Computed values

crystal	space group	functional	remark	theoretical band gap [eV]	measured
CuIn5Te8	C2	HSE06	-	0.99	CuIn5Te8 (alloy, I-42m): band gap = 0.94 eV (UV-vis absorption)
MoSr₄O₆	No. 167	HSE06	-	1.79	-
ordered Mg₀.₂₅Cd₀.₇₅S	No. 31	DD-RSH-CAM with spin-orbit coupling	-	3.48	-
Ra₄Sb₄Se₁₁	No. 58	HSE06	-	1.72	-
CdHg₂I₆	No. 15	G0W0 with spin-orbit coupling	-	2.85	-
SnS3	P21/m	HSE06	-	0.83	-
Ba3MgTa2O9	P-3m1	HSE06	-	4.89	-
silver tetrathioarsenate (Ag₃AsS₄)	No. 31	HSE06	-	1.57	-
La3Co4B4N3	I4/mmm	r2SCAN	-	0.00	-
PbBe₁₅Ge₁₆P₃₂	No. 81	HSE06	-	0.00	-
YDy₆Pr₁₇O₃₆	No. 1	GW (G0W0@r2SCAN)	4f levels left out	5.81	-
titanium(IV) carbonate (Ti(CO₃)₂)	No. 147	HSE06	-	3.95	-
simonite (HgTlAs₃S₆)	-	G0W0 with spin-orbit coupling	-	2.52	-
Sn₂ZnO₅	No. 63	HSE06	-	2.74	-
In₈Te₃Se₁₆S	No. 87	G0W0 with spin-orbit coupling	-	2.16	-
double perovskite ReMnCa₂O₆	-	r2SCAN	-	0.28	-